Simulation summary

## (11-20)-oriented MgZnO2 surface [R-3m, rhombohedral], 4.5 Å film
DFT-PBE results
electron affinity: 3.76 eV

## (001)-oriented ZrPt surface [Cmcm, orthorhombic], 8.5 Å film
DFT-PBEsol results
work function: 4.16 eV

## (111)-oriented face-centered cubic ruthenium surface, 8.7 Å film
RPBE results
remark: doubtful: it includes the strain energy of another functional's geometry
surface energy: 2.25 J/m²

## (11-20)-oriented BaHfN2 surface [R3m, rhombohedral], 5.5 Å film
DFT-PBE results
ionization potential: 2.73 eV

## Cs2Pd3Se4 [Fmmm, orthorhombic]
SevenNet-0 (machine-learned potential) results
volume: 30.6 Å³ per atom

## (11-20)-oriented 2H delafossite copper indium oxide surface, 5.0 Å film
PBE+D4 results
ionization potential: 4.50 eV

## (100)-oriented TiNbO4 surface [P-421m, tetragonal], 9.4 Å film
MACE-MPA-0 (machine-learned potential) results
surface energy: 0.60 J/m²

## CuNi3 [Pm-3m], (111) surface, 6.0 Å film
DFT-r2SCAN results
remark: doubtful: it includes the strain energy of another functional's geometry
surface energy: 1.94 J/m²

## NbW2SnS8 [P-6m2]
DFT (LDA) results
density of states within about 0.4 eV of the Fermi level: 0.257 states/eV per atom

## Bi2Sb2SeTe5 [Pm, monoclinic], isolated sheet, 2 layers
r²SCAN+D3(BJ) results
cleavage energy: 0.33 J/m²

## ZrNi4Sn [F-43m, cubic]
DFT-r2SCAN results
density of states within about 0.4 eV of the Fermi level: 0.833 states/eV per atom

## 3R-MoSSe, isolated sheet, 4 layers
PBE+D3(BJ) results
remark: doubtful: the gap is so narrow that the bands may be crossed or inverted
computed band gap: 0.02 eV
measured: MoSSe (P3m1): optical gap 1.78 eV (film, 1 layer, 0 K, photoluminescence of the neutral exciton)

## CdMnSSe [R3m, rhombohedral], neutral sulfur-site vacancy, 32-atom cell
DFT-PBEsol results
mean outward shift of the defect site's first shell of neighbours: -0.151 Å
largest shift of a host atom: 0.454 Å

## (11-20)-oriented LiNbO3-type zinc metagermanate surface, 10.2 Å film
PBE+D3 results
computed band gap: 1.07 eV

## Mg5Hg3 [P63/mcm, hexagonal], neutral antisite mercury on the magnesium sublattice (8-fold site), 32-atom cell, Hg-rich
DFT-PBE results
formation energy: 0.11 eV

## (001)-oriented Ti2Pd3 surface [Cmcm, orthorhombic], 4.6 Å film
DFT-PBEsol results
density of states within about 0.2 eV of the Fermi level: 0.975 states/eV per atom

## Sb2Ge3O9 [P63/m, hexagonal]
rev-vdW-DF2 results
formation energy: -1.66 eV per atom

## (110)-oriented TaNbC2 surface [P4/mmm, tetragonal], 4.4 Å film
DFT-PBEsol results
remark: doubtful
density of states within about 0.2 eV of the Fermi level: 0.390 states/eV per atom

## Ta2Nb2C3 [R3m, rhombohedral], vanadium-on-tantalum substitution (3-fold site), 1 in 8
DFT-PBE results
density of states within about 0.4 eV of the Fermi level: 0.376 states/eV per atom

## (100)-oriented PtPdSi2 surface [Pmn21, orthorhombic], 7.1 Å film
DFT-PBEsol results
mean distance to the nearest neighbour: 2.376 Å
distance between the film's outermost nuclei: 5.247 Å
shortest distance between two atoms: 2.342 Å

## NbRuO4 [P21/c, monoclinic]
rSCAN results
net magnetic moment: 0.17 μB per atom

## PdCo2Si6 [P-3m1, trigonal]
DFT-r2SCAN results
density of states within about 0.2 eV of the Fermi level: 0.238 states/eV per atom

## HfZrO4 [I41/a], (110) surface, 3.6 Å film
vdW-DF-cx results
electron affinity: 2.37 eV

## (001)-oriented pyrite-type magnesium fluoride surface, 4.9 Å film
HSE06@PBE results
ionization potential: 10.13 eV

## BiSb3Se2Te4 [R3m], Mg substituting for Sb (site 2 of 3), 16.7% Mg
PBE+D3(BJ) results
lattice constant a: 4.186 Å
lattice constant c: 58.11 Å
mean distance from the doped site to its 6 nearest neighbours: 2.896 Å
change in volume per atom: -2.433 %

## L10 PtZn [P4/mmm]
DFT-PBE results
density of states within about 0.4 eV of the Fermi level: 0.225 states/eV per atom

## ZrTiO4 (zirconium titanate) [I-4m2, tetragonal], (100)-oriented surface, 5.9 Å film
DFT-PBEsol results
electron affinity: 4.19 eV

## VNbS4 [Cmmm]
RPBE results
remark: doubtful: it includes the strain energy of another functional's geometry
formation energy: -0.65 eV per atom

## HfZr2TiO8 [I-4], neutral Hf-on-Zr antisite (8-fold site), 24-atom cell
HSEsol results
computed widest gap near the Fermi level: 4.982 eV
computed gap between filled and empty levels: 4.982 eV

## Bi3SbTe6 [Cm, monoclinic], isolated sheet, 2 layers
PBE+D3(BJ) results
remark: doubtful
electron affinity: 4.42 eV

## Zr2TiMoSi4 [Pm, monoclinic]
DFT-PBE results
lattice constant a: 5.140 Å
lattice constant b: 3.737 Å
lattice constant c: 6.732 Å
density: 5.632 g/cm³
mean distance to the nearest neighbour: 2.535 Å
mean distance from Mo to its 7 nearest neighbours: 2.688 Å

## Ba2CuO3, (001)-oriented film, about 13 Å thick (on the ordered crystal's own axes)
DFT-PBEsol results
work function: 1.70 eV